crystal & space group & case & theory & remark & net spin moment [μB per atom] & experimental value \\
\hline
Fe1 Nb1 O6 Pb2 & Pmm2, No. 25 & opposite spins on successive (001) layers & r²SCAN & - & 0.0 & - \\
Cr2 I1 P1 & Pmn21, No. 31 & uniaxial ε_[001] = +2%, ε⊥ = 0 & PBE & - & 0.0 & - \\
Fe2 Pd1 & P63/mmc, No. 194 & - & PBEsol & - & 2.0 & - \\
Ge1 Pt4 V1 & P-6m2, No. 187 & (0001)-plane biaxial strain: -2.4% & LAK & - & 0.3 & - \\
Co3 Ir1 & Pmm2, No. 25 & (001)-plane biaxial strain: +3% & PBEsol & - & 1.4 & - \\
B2 Cr1 Fe4 Si1 & I4/mcm, No. 140 & at 10 GPa & PBEsol & - & 0.6 & - \\
Co1 Cu1 Ni1 Ru1 & F-43m, No. 216 & - & vdW-DF-cx & - & 0.9 & - \\
S4 Se2 V3 & P-3m1, No. 164 & - & PBE+D3(BJ) & doubtful & 0.1 & - \\
Fe1 Ga1 O6 Sb2 & R3, No. 146 & (0001)-plane biaxial strain: -3% & PBE & - & 0.5 & - \\
Co5 Ir5 Ru2 & P3m1, No. 156 & (0001)-plane biaxial strain: -2.25% & PBEsol & doubtful & 0.6 & - \\
Cd1 Co1 O3 & P4/mmm, No. 123 & input structure in space group P4/mmm & PBEsol & - & 0.5 & - \\
Al1 Co1 Ni1 & F-43m, No. 216 & - & PBE & doubtful & 0.4 & - \\
O8 Os1 Sb2 Ta1 & I-4, No. 82 & - & PBE & doubtful & 0.1 & - \\
O7 Ru1 Sr3 Zr1 & I4mm, No. 107 & - & HSE06 & - & 0.2 & - \\
Cr1 Mo1 Se6 & Fm-3m, No. 225 & - & LDA & - & 0.2 & - \\
Pt1 Se2 Te2 V1 & P3m1, No. 156 & in the TaPtSe2Te2 lattice & rev-vdW-DF2 & - & 0.2 & - \\
Fe1 Li2 P2 S6 & P312, No. 149 & biaxially strained by +1.5% in the (0001) plane, cell otherwise fixed & PBE & - & 0.4 & - \\
As1 Cr4 Li1 O8 & I-4m2, No. 119 & (001)-plane biaxial strain: -1% & PBEsol & - & 0.0 & - \\
Fe1 Mg3 O8 Si2 & Pmc21, No. 26 & uniaxial strain ε = +2.25% along [010] & SCAN & - & 0.3 & - \\
Mn3Ni3Sn2 & Pm & +1.2% uniaxial strain along [100] & r²SCAN & - & 0.6 & unstrained Ni1.5Mn1.5Sn (alloy, Fm-3m): saturation moment per atom 1 μB (3 K, SQUID M(H) extrapolated from 7 T to zero field) \\
Fe3PtNi4 & P4/mmm & +0.5% uniaxial strain along [001] & PBEsol & - & 1.4 & - \\
magnetite (Fe3O4) & Fd-3m & +2.4% biaxial strain in the (001) plane & r²SCAN & not the ground state & 2.0 & unstrained Fe3O4 (magnetite, Fd-3m): saturation moment per atom 0.586 μB (0 K) \\
Cr1 Na1 S4 W1 & P2/m, No. 10 & - & r²SCAN & - & 0.2 & - \\
Mg1 Nd1 & P4/mmm, No. 123 & (001)-plane biaxial strain: +1% & r²SCAN & - & 0.0 & - \\